Simulation summary

We ran r²SCAN on PbS (P21/m) and found that its atomic volume is 57.6 Å^3/atom. In experiments on PbS (Fm-3m), the volume is 25.86 Å³/atom (120 K, diffraction).

When RbTaS3 (Pna21, orthorhombic) is calculated with r2SCAN+rVV10, the atomic volume is 25.9 Å^3/atom.

When Na<sub>3</sub>GdO<sub>3</sub> (I4<sub>1</sub>32) is calculated with r²SCAN, the largest local moment is 6.86 μ_B, the μ<sub>0M</sub> is 0.00 T and the ferromagnetic stabilization energy relative to the lowest competing magnetic order is -2 meV per magnetic atom.

We ran r2SCAN+U on LiZnNiF<sub>6</sub> (Pc) (remark: the magnetic order is undecided) and found that its net spin moment is 0.00 μB per atom.

When cubic TlMnCl<sub>3</sub> (transition: Néel) is calculated with r2SCAN+rVV10 fit to orders, the Curie-Weiss temperature from energy mapping is -363 K, the magnon bandwidth from energy mapping is 31 meV and the spin-wave speed c from a spin model fitted to the energies of magnetic orderings is 13.3 km s⁻¹. Experiment gives it a Curie-Weiss temperature of -231 K (powder, fit above 160 K).

We ran r2SCAN+rVV10 on Sr<sub>2</sub>PdH<sub>4</sub> (R3m) and found that its formation energy is -0.54 eV/atom.

We ran r²SCAN on La5FeGe3 (P63/mcm) and found that its calculated density is 6.28 g/cm3, its energy above the convex hull of competing phases is 220 meV/atom, its energy of cohesion is 4.53 eV/atom and its density of states at the Fermi level is 0.58 per eV per atom.

We ran r²SCAN on BiUTaO<sub>6</sub> (P-1) and found that its atomic volume is 13.5 Å^3/atom.

When NOCl<sub>2</sub> (P2<sub>1</sub>) is calculated with r2SCAN+D4, the formation energy is -0.07 eV/atom.

We ran HSE06 on CsAgAuSb (P3<sub>2</sub>12) and found that its calculated smallest direct gap is 2.05 eV and its calculated density is 5.00 g/cm3.

We ran r2SCAN+rVV10 on CuHg<sub>2</sub>GaTe<sub>4</sub> (I-42m) and found that its net spin moment is 0.00 μB per atom.

When EuRe4B4 (P42212) is calculated with GGA-PBE, the formation energy is -0.31 eV/atom.

When O3-NaScO2 (R-3m) is calculated with HSE06, the atomic volume is 11.7 Å^3/atom. Measurements on it find a volume of 11.77 Å³/atom (diffraction).

We ran r2SCAN+U on Mn<sub>2</sub>GeO<sub>6</sub> (Cmmm) and found that its calculated density is 5.54 g/cm3 and its energy above the convex hull of competing phases is 0 meV/atom.

We ran r2SCAN+rVV10 on CuAlCl<sub>4</sub> (Pmn2<sub>1</sub>) and found that its calculated density is 2.77 g/cm3, its energy above the convex hull of competing phases is 9 meV/atom and its energy of cohesion is 3.63 eV/atom.

When Lu<sub>2</sub>CoIrO<sub>6</sub> (P2<sub>1</sub>/c) is calculated with r2SCAN+U, the net spin moment is 0.20 μB per atom.

When ordered W<sub>0.5</sub>Mo<sub>0.5</sub>SeS (P-6m2) is calculated with GW (G₀W₀@r2SCAN), the calculated energy gap is 1.26 eV. Measurements on W0.5Mo0.5SeS (alloy, P63/mmc) find an optical gap of 1.74 eV (nanostructure, UV-Vis absorbance).

When Hg2MoO5 (P-1) is calculated with r²SCAN, the calculated density is 7.34 g/cm3, the energy above the convex hull of competing phases is 38 meV/atom and the energy of cohesion is 3.82 eV/atom.

We ran PBE+U on Ba<sub>3</sub>MnTc<sub>2</sub>O<sub>9</sub> (R-3m) and found that its calculated density is 6.33 g/cm3.

We ran r2SCAN+rVV10 on B4 MgSe and found that its calculated density is 3.29 g/cm3, its energy above the convex hull of competing phases is 19 meV/atom and its energy of cohesion is 3.71 eV/atom. Experimentally, MgSe (phase not stated) has a cohesive energy of 662 kJ/mol (heats of formation). Experimentally, MgSe (rock salt, Fm-3m) has a density of 4.2 g/cm³.

We ran r2SCAN+rVV10 on Ag<sub>2</sub>BiF<sub>7</sub> (C2/c) and found that its calculated density is 5.74 g/cm3 and its energy of cohesion is 3.28 eV/atom.

We ran HSE06 on K<sub>2</sub>NaScP<sub>2</sub> (Ibam) and found that its calculated smallest direct gap is 2.26 eV.

We ran HSE06 on RbBeAs (C2/m) and found that its calculated smallest direct gap is 2.26 eV.

When CsFeZrSe3 (Cmcm) is calculated with r2SCAN+rVV10, the calculated density is 5.37 g/cm3, the energy of cohesion is 4.57 eV/atom and the density of states at the Fermi level is 0.223 per eV per atom.